formula, space group, system, method, remark, result, lab value
In3GaAlN5, Cm, -, PBE, -, calculated smallest direct gap 0.328 eV, -
PbCaTi2O6, Pmm2, -, PBEsol, doubtful, lattice constant c 4.425 Å, -
ScMnB3C, "Pbam, #55", -, PBE, -, volume 8.4 Å³/atom, -
MoGeSi, "I4mm, #107", -, r²SCAN+rVV10, -, density of states within about 0.2 eV of the Fermi level 0.085 states/eV per atom, -
KNaH4N2, Pm, at 4.5 GPa, r2SCAN, -, mean electron mass 0.42 m_e, -
2H delafossite CuInO2, -, -, PBEsol, without LO-TO splitting, top optical phonon 704 cm-1, "CuInO2 (3-layer polytype, R-3m): highest zone-centre phonon = 678 cm⁻¹ (powder, Raman)"
ordered Ca0.5Sr0.5GeO3, "P4/mmm, #123", -, PBE, without LO-TO splitting, top optical phonon 731 cm-1, -
RbAg2SbTe4, "I-42m, #121", -, PET-OMAD-S (machine-learned potential), -, volume 34.5 Å³/atom, -
VMoO2, "P-3m1, #164", -, PBEsol, doubtful, calculated band gap 0.00 eV, -
GeSiC2, P63mc, on the lattice of TiSiC2, PBE, -, mean electron mass 0.34 m_e, -
In3PBi2, "P3m1, #156", -, r2SCAN, -, density 6.460 g/cm³; mean distance to the nearest neighbour 2.739 Å; lattice constant a 4.569 Å; lattice constant c 11.28 Å; mean distance from the Bi site to its 4 nearest neighbours 2.875 Å, -
alpha-Sn, "Fd-3m, #227", -, RPBE, -, shear modulus (Hill average) 20.03 GPa; Young's modulus (Hill average) 49.74 GPa; elastic constant C44 24.84 GPa; transverse speed of sound in a polycrystal 1.975 km/s; elastic Debye temperature 193.3 K, "C44 = 36.2 GPa (inelastic neutron scattering), Debye temperature = 210 K (gray, calorimetric, low-temperature limit); Sn (I41/amd): shear modulus = 20 GPa, transverse speed of sound = 1670 m/s (298 K, rolled); Sn (β, I41/amd): Young's modulus = 54 GPa"
AuReO4, I41/a, -, PBEsol, without LO-TO splitting, top optical phonon 878 cm-1, -
hexagonal close-packed Ir, -, at a pressure of 10 GPa, r2SCAN, -, change in volume -2.477 %, -
In2BN2As, "Imm2, #44", -, PET-MAD-S 1.6 (machine-learned potential), -, shear modulus (Hill average) 45.89 GPa; Young's modulus (Hill average) 122.4 GPa; Poisson's ratio (Hill average) 0.333; longitudinal speed of sound in a polycrystal 5.349 km/s; transverse speed of sound in a polycrystal 2.674 km/s; elastic Debye temperature 363.7 K, -
CuAu-ordered GaAs0.5P0.5, -, -, PBE, -, volume 22.3 Å³/atom, -
MnTe, "P6_3/mmc, #194", at a pressure of 2 GPa, revPBE, -, net moment 0.00 μB/atom, -
Sn7Si, P3m1, -0.75% biaxial strain in the (0001) plane, SevenNet-0 (machine-learned potential), -, "energy relative to the unstrained cell 0.734 meV/atom; mean in-plane stress, positive in tension -0.461 GPa", -
TaSTe, "P-6m2, #187", -, vdW-DF-C09, -, calculated band gap 0.00 eV, -
ordered Cd0.5Zn0.5S, "Pm, #6", "+1.5% (001) biaxial strain, out-of-plane dimension fixed", PBEsol, -, "hole mass (harmonic mean over directions) 0.336 m_e; energy relative to the unstrained cell 4.052 meV/atom; mean in-plane stress, positive in tension 2.196 GPa", -
HfCl4, P2/c, "+1.5% biaxial strain in the (001) plane, other dimensions held", PET-OMat-S+D3(BJ) (machine-learned potential), -, "energy relative to the unstrained cell 0.850 meV/atom; mean in-plane stress, positive in tension 0.302 GPa", -
LaCu2Si2, "I4/mmm, #139", +4.5% uniaxial strain parallel to [110], PBEsol, -, density of states within about 0.2 eV of the Fermi level 0.289 states/eV per atom; energy relative to the unstrained cell 13.26 meV/atom, -
ordered SnS1.5Se0.5, "Ima2, #46", -0.5% biaxial strain parallel to (001), PBE, -, lattice constant a 7.568 Å; lattice constant b 10.59 Å; lattice constant c 7.497 Å; density 4.562 g/cm³; mean distance to the nearest neighbour 2.619 Å; shortest distance from Sn to its first shell of neighbours 2.600 Å, -
AlB2-type TaB2, "P6/mmm, #191", -, PBE, -, elastic Debye temperature 638.1 K, "Debye temperature = 452 K (calorimetric, low-temperature heat capacity)"
GeC, "P6_3/mmc, #194", at a pressure of 2 GPa, GFN1-xTB (tight binding), -, lowest optical phonon at the zone centre (negative if imaginary) 29.35 cm⁻¹, -
ordered W0.75Mo0.25S2, "Imm2, #44", -1% biaxial strain parallel to (010), GFN1-xTB (tight binding), -, "hole mass (harmonic mean over directions) 0.781 m_e; energy relative to the unstrained cell 2.447 meV/atom; mean in-plane stress, positive in tension -2.334 GPa", -
Ca2Fe2O5, "Cc, #9", -, r2SCAN, -, largest spin moment on one atom 3.990 μB, "Ca2Fe2O5 (Pnma): ordered moment = 4.5 μB (for Fe, 4.2 K)"
SrAl2ZrO6, "P4/mmm, #123", -, PBEsol, -, mean electron mass 0.59 m_e, -
In3Cu5O4, "C2, #5", +2.25% biaxial strain parallel to (100), HSE06+D3(BJ), "doubtful: the step to a band edge, which was taken from another method's bands, may not hold here", calculated band gap 0.47 eV, -
ZnSiSe3, "Cm, #8", -, rVV10, -, calculated band gap 0.35 eV, -
PbSnSTe, "Pmmn, #59", -, PBE, -, lowest optical phonon at the zone centre (negative if imaginary) -55.88 cm⁻¹, -
NaLiMn3O6, "C2, #5", -, PBEsol, -, net moment 0.45 μB/atom, -